DFT results

WRu3 [P63/mmc], (0001) surface, 6.5 Å film | DFT (PBEsol) | work function: 4.96 eV
GaScN₂(112̄0) slab [P3m1], 6.7 Å film | r2SCAN meta-GGA | electron affinity: 2.24 eV
HfCoSi [F-43m], (110) surface, 10.2 Å film | r2SCAN+rVV10 | work function: 3.98 eV
MoW₂Si₆(001) slab [C2/m], 8.9 Å film | WC (remark: doubtful: it includes the strain energy of another functional's geometry) | surface energy: 3.06 J/m2
TiC, slab cut parallel to the (001) plane, about 11 Å thick | DFT (PBEsol) | density of states within about 0.2 eV of the Fermi level: 0.162 states/eV per atom
SnSrP [P4/nmm], V_Sr⁰, 24-atom cell | r2SCAN meta-GGA (remark: doubtful: the average over energy may be far from the value at the Fermi level itself, and can even change the other way) | density of states within about 0.4 eV of the Fermi level: 0.289 states/eV per atom
Li [P3̄m1], Ga_Li, 1 in 72 | MACE-MPA-0 (machine-learned potential) | substitution energy: -0.83 eV
CrMo₂ [I4/mmm] | PET-OMat-S (machine-learned potential) | volume: 14.4 Å³/atom
WP(110) slab [I4₁md], 5.7 Å film | DFT (PBEsol) | surface energy: 2.20 J/m2
Al₅GaP₆ [Cm], V_P⁰ (site 5 of 6), 36-atom cell, from the pure elements | PET-OMat-S (machine-learned potential) | formation energy: 3.63 eV
VMnAlB2 [Amm2] | SevenNet-0 (machine-learned potential) (remark: without LO-TO splitting) | highest zone-center phonon frequency: 776 cm-1
Cd3TeSe2 [Cm] | DFT (PBEsol) | volume: 30.2 Å³/atom
zinc-blende CuBr, Ni_Cu, 1 in 16 | DFT (PBEsol) | lattice constant a: 5.601 Å | mean distance from the doped site to its 4 nearest neighbours: 2.382 Å | change in volume per atom: -0.425 %
TiSiO₄(100) slab [Cmmm], 9.4 Å film | HSE06 hybrid DFT | theoretical band gap: 2.09 eV
Ga₂SeS [P6̄m2], P_S, 25% P | r2SCAN+D3(BJ) | lattice constant a: 3.701 Å | lattice constant c: 15.52 Å | mean distance from the doped site to its 3 nearest neighbours: 2.264 Å | change in volume per atom: 0.184 %
face-centered cubic Pd(111) slab, 9.1 Å film | DFT (PBE) | surface energy: 1.34 J/m2; vs observed: Pd (fcc, Fm-3m): mean surface energy 2.1 J/m²
AlCo [R3̄m] | DFT (PBE) | density of states within about 0.2 eV of the Fermi level: 0.881 states/eV per atom | mean Fermi velocity: 3.445 10⁵ m/s | spin polarisation near the Fermi level: -37.76 % | largest spin moment on one atom: 0.720 μB
TiMgO₃, V_O⁰ in a sheet, 30-atom cell | r2SCAN+D3(BJ)-ATM (remark: doubtful) | ionization energy: 3.21 eV
ZnSiO3 [Ibam] | SevenNet-0 (machine-learned potential) | volume: 14.4 Å³/atom; vs observed: ZnSiO3 (C2/c): volume 11.05 Å³/atom (diffraction)
HfZr3CN3 [Pmmm], W substituting for Hf, 1 in 4 | DFT (PBE) (remark: doubtful: it includes the strain energy of another functional's geometry) | substitution energy: 3.91 eV
zinc-blende InAs [F-43m], (110) surface, 13.1 Å film | RPBE (remark: doubtful: it includes the strain energy of another functional's geometry) | surface energy: 0.35 J/m2; vs observed: surface energy 0.43 J/m² (single crystal, (110) face, indentation)
TaAlO₄ [Cmmm] | HSE06@PBE | theoretical band gap: 3.77 eV
Sn₂AuPt [P3̄m1] | DFT (PBE) | density of states within about 0.4 eV of the Fermi level: 0.418 states/eV per atom
NbTa₂Hf₂C₅ [Cm] | r2SCAN meta-GGA | lattice constant a: 5.554 Å | lattice constant b: 3.207 Å | lattice constant c: 13.21 Å
W₂Se₃Te [P3m1], V_Se⁰ (site 3 of 3), 24-atom cell | rev-vdW-DF2 | mean outward shift of the defect site's first shell of neighbours: -0.076 Å | largest shift of a host atom: 0.089 Å
Ge₂Si₄C [Cm], Ga_Ge (next to 2 Ge and 2 Si), 8.33% Ga | GFN1-xTB (tight binding) | density of states within about 0.4 eV of the Fermi level: 0.129 states/eV per atom
cooperite (PtS), (101) facet, 18.3 Å film | r2SCAN meta-GGA (remark: doubtful: it includes the strain energy of another functional's geometry) | surface energy: 0.91 J/m2
WMo2ReS8 [Pmm2] | PBE+D3(BJ) | density of states within about 0.4 eV of the Fermi level: 0.237 states/eV per atom
SnGeSi2O8 [Cmm2] | DFT (PBEsol) | mean electronic relative permittivity: 3.991 | long-wavelength refractive index (mean over directions): 1.998
Sn₂LiAs₂, slab cut parallel to the (112̄0) plane, about 8 Å thick, with Zn for the outermost Sn | DFT (PBEsol) | mean distance to the nearest neighbour: 2.527 Å | height between the outermost atoms: 6.579 Å | distance from a replaced site to the nearest atom of the rest of the film: 2.404 Å
pyrite-type NiS₂ [Pa3̄] | DFT (PBE) | density of states within about 0.4 eV of the Fermi level: 0.717 states/eV per atom
SiGeO4 [Cmmm], (100) surface, 12.3 Å film | revPBE (remark: doubtful: it includes the strain energy of another functional's geometry) | surface energy: 0.92 J/m2